According to r²SCAN, a Cr<sub>V</sub> center (next to 1 Rh and 13 V) in V<sub>7</sub>Rh intermetallic [#139] (1 out of 28) has an a-axis lattice constant of 4.200 Å, a cell length c of 11.88 Å, an avg. dopant–NN distance (14 neighbors) of 2.722 Å and a ΔV<sub>atom</sub>/V<sub>atom</sub> of -0.475 %. At the GGA-PBEsol level, a Gd<sub>Ti</sub> center (12-fold site) in Ti<sub>5</sub>Te<sub>4</sub> (titanium telluride) [#87] (1 out of 15) shows an a-axis lattice constant of 10.23 Å, a cell length c of 3.631 Å, an avg. dopant–NN distance (12 neighbors) of 3.008 Å and a ΔV<sub>atom</sub>/V<sub>atom</sub> of 2.179 %. According to r²SCAN, a Na<sub>Ba</sub> center (8-fold site) in Ba<sub>3</sub>Sn<sub>2</sub>O<sub>7</sub> (barium tin oxide) [#10] (1 out of 6) has an a-axis lattice constant of 4.177 Å, a unit-cell edge length b of 4.053 Å, a cell length c of 10.96 Å and a ΔV<sub>atom</sub>/V<sub>atom</sub> of -3.788 %. At the r²SCAN level, Sc<sub>4</sub>Pt<sub>2</sub>AuAg intermetallic [#166] shows an a-axis lattice constant of 4.711 Å, a cell length c of 23.18 Å, a crystallographic density D<sub>x</sub> of 9.779 g/cm³, a nearest-neighbor distance averaged over all atoms of 2.854 Å and a minimum atomic pair distance r<sub>min</sub> of 2.826 Å. In experiments on MoIr3 (P63/mmc), a = 5.487, c = 4.385 Å (polycrystal, X-ray powder diffraction). At the r²SCAN level, D019 MoIr<sub>3</sub> shows an a-axis lattice constant of 5.504 Å and a cell length c of 4.386 Å. According to r²SCAN, a Co<sub>Ni</sub> center in LaRhNiP<sub>2</sub> (lanthanum rhodium nickel phosphide) [#67] (1 out of 6) has an a-axis lattice constant of 5.810 Å, a unit-cell edge length b of 5.813 Å, a cell length c of 9.464 Å, an avg. dopant–NN distance (5 neighbors) of 2.263 Å and a ΔV<sub>atom</sub>/V<sub>atom</sub> of -0.367 %. According to r²SCAN, a Ge<sub>As</sub> center (4-fold site) in CdAs<sub>4</sub> (cadmium arsenide) [#14] (1 out of 24) has an a-axis lattice constant of 5.491 Å, a unit-cell edge length b of 5.560 Å, a cell length c of 8.101 Å, an avg. dopant–NN distance (4 neighbors) of 2.596 Å and a ΔV<sub>atom</sub>/V<sub>atom</sub> of -0.059 %. At the HSE level, Mg<sub>2</sub>AuGaSe<sub>4</sub> (magnesium gold gallium selenide) [#121] shows an a-axis lattice constant of 5.956 Å, a cell length c of 11.44 Å, a crystallographic density D<sub>x</sub> of 5.167 g/cm³, a nearest-neighbor distance averaged over all atoms of 2.483 Å and a minimum atomic pair distance r<sub>min</sub> of 2.418 Å.